Computed values

formula	symmetry	system	experiment	theory	remark	result
RbCl2F	P4/mmm	-	-	B3LYP	-	bulk modulus 16 GPa
SiSe2	I-42d	+1.2% (001) biaxial strain	unstrained SiSe2 (bulk chain structure of edge-sharing tetrahedra, Ibam): highest zone-centre phonon = 515 cm⁻¹ (Raman)	r²SCAN	without LO-TO splitting	highest optical phonon frequency at Γ 449 1/cm
rhombohedral Al4C3	R-3m	-3% biaxial strain in the (10-10) plane	unstrained Al4C3 (R-3m): band gap = 3.0 eV (approximate value)	TASK	-	calculated E_gap 1.59 eV
Hf3SSe3Te2	P3m1	-	-	rVV10	-	bulk modulus 33 GPa